According to r²SCAN, Reuss's bound at 300 K, GeSi7 (space group No. 215) has a r2SCAN Reuss-averaged bulk modulus at 300 K of 92.0 GPa. According to r²SCAN+U+rVV10, with HSE06's ε∞, Mg2NiWO6 (space group R3) has a static k value of 16.0. At the the study of doping limits (r²SCAN+rVV10, against HSE06's band edges) level, RbCuO (space group I4/mmm) shows a p-type dopability limit above the valence band edge of -0.69 eV and an n-type doping limit below the conduction band minimum of -0.14 eV. At the r2SCAN level, Sr2ZrO4 (space group No. 138) shows a cell volume per atom of 15.4 Å³/atom. According to r²SCAN+rVV10, FeTa4S8 (space group No. 194) has an E_form of -1.20 eV per atom. According to a Pourbaix diagram (r²SCAN, with tabulated energies of ions and oxides), MnFe2Co3 (space group P4/mmm) (pH: 7) has a Pourbaix decomposition energy at pH 7 and 1.23 V of 3.25 eV per atom, a fraction of non-O, non-H atoms dissolved or released as gas at pH 7 and 1.23 V of 0.00 % and a PBR based on oxygen-containing solid products (pH 7, 1.23 V) of 2.4. According to r²SCAN+D4, Ge2Te (space group No. 63) has a magnetic moment per atom of 0.00 μ_B/atom. According to r²SCAN with the coupling to phonons, Sc3Ni3Zn (space group Cmcm) has a linear specific heat coefficient γel (r2SCAN, incl. any SOC correction) of 12.09 mJ/(mol K²).